LaNiAu2 (Cmcm), (110) surface, 11.5 Å film
functional: GGA-PBEsol
density of states within about 0.2 eV of the Fermi level: 0.573 states/eV per atom

F8 Ge2 Sn1 (#12), 2D form, 2L
functional: r2SCAN+rVV10
cleavage energy: 0.24 J/m2

Ag7 Sn1 (#225)
functional: mBEEF
remark: doubtful
density of states within about 0.4 eV of the Fermi level: 0.276 states/eV per atom

double perovskite CrMn$_{2}$SbO$_{6}$, neutral O vacancy defect (VO) (site 2 of 3), 40-atom supercell
functional: r2SCAN+rVV10
remark: not the ground state
net spin moment of the cell: 52 μB
largest spin moment on one atom: 4.346 μB

CaSnO3 (R-3), Mo substituting for Sn, 1 in 6
functional: HSE06 hybrid DFT
remark: doubtful: the run may have ended in a false, metastable or unconverged electronic or spin state
calculated gap between filled and empty levels: 0.370 eV

Se1 Ta1 Te1 (#156)
functional: rVV10
calculated band gap: 0.00 eV

Ge1 O6 V2 (#12), (100)-oriented surface, 20.6 Å thin film
functional: r2SCAN meta-GGA
surface energy: 0.49 J/m2

Ga3 La1 Zn1 (#119)
functional: BEEF-vdW
calculated band gap: 0.00 eV

Ga5 Rh6 Sc1 (#65), (010)-oriented surface, 12.8 Å thin film
functional: HISS
work function: 4.90 eV

Cd1 Mg1 O4 Zn2 (#10), substitutional Ag on the Cd site (AgCd), 1 in every 4 substituted
functional: r2SCAN+D4
remark: doubtful: the moment doesn't fit the electron count, so bands are partly filled on this k-mesh
net spin moment of the cell: 0.833 μB
largest spin moment on one atom: 0.269 μB

Fe1 O4 V2 (#227), substitutional Au on the Fe site (Au$_{\mathrm{Fe}}$), 1 in every 4 substituted
functional: v2-sregTM
density of states within about 0.4 eV of the Fermi level: 0.570 states/eV per atom
spin polarisation near the Fermi level: 97.93 %
net spin moment of the cell: 3 μB
largest spin moment on one atom: 3.552 μB

LiNbO3-type zinc metagermanate (#161), substitutional Ag on the Zn site (AgZn), 1 in every 14 substituted
functional: GGA-PBEsol
net spin moment of the cell: 1 μB
largest spin moment on one atom: 0.416 μB

Ge1 N8 Y6 Zn1 (#111), neutral N vacancy defect (VN) (next to 1 Ge), 32 atoms per supercell, pure elements as reference
functional: r2SCAN meta-GGA
formation energy: 2.57 eV

S2 Sn1 Zn1, substitutional Cu on the Zn site (CuZn) in a sheet, 1 in every 8 substituted
functional: GAM
net spin moment of the cell: 1 μB
largest spin moment on one atom: 0.199 μB

Cu2Ge (P4/nmm), (001) surface, 11.9 Å film
functional: HISS
remark: doubtful
work function: 4.74 eV

CdZnSnSe4 (I-4), neutral O interstitial, 35-atom cell, from the pure elements
functional: r2SCAN meta-GGA
formation energy: -0.21 eV

2H-barium nickel trioxide (#194), substitutional Be on the O site (BeO), 1 in every 18 substituted
functional: HSE06 hybrid DFT
remark: doubtful: it includes the strain energy of another functional's geometry
substitution energy: -0.90 eV

Pd4 Rh1 Zn5 (#123), (101)-oriented surface, 5.9 Å thin film
functional: HISS
density of states within about 0.2 eV of the Fermi level: 0.260 states/eV per atom

B1 barium monotelluride
functional: HSEsol+SOC
bulk modulus: 33 GPa
lab value: bulk modulus 34.1 GPa (298 K, isothermal)

magnesium telluride (#136)
functional: GGA-PBEsol
volume: 34.8 Å³/atom
lab value: MgTe (P63mc): volume 33.00 Å³/atom (diffraction)

Cr7 Se8 (#12), neutral O interstitial (O$_{\mathrm{i}}$), 30-atom supercell
functional: optB86b-vdW
density of states within about 0.4 eV of the Fermi level: 0.640 states/eV per atom
spin polarisation near the Fermi level: 0.60 %
net spin moment of the cell: 6.602 μB
largest spin moment on one atom: 3.194 μB

TiNiSb (F-43m), (110) surface, 8.3 Å film
functional: r2SCAN meta-GGA
mean distance to the nearest neighbour: 2.482 Å
distance between the film's outermost nuclei: 6.658 Å
shortest distance between two atoms: 2.377 Å

Bi2Te3-type indium sesquitelluride, substitutional Sb on the Te site (SbTe) (6-fold site), 1 in every 21 substituted
functional: rVV10
density of states within about 0.4 eV of the Fermi level: 0.451 states/eV per atom

wurtzite AlP (P63mc), (11-20) surface, 7.7 Å film
functional: GGA-PBEsol
surface energy: 0.89 J/m2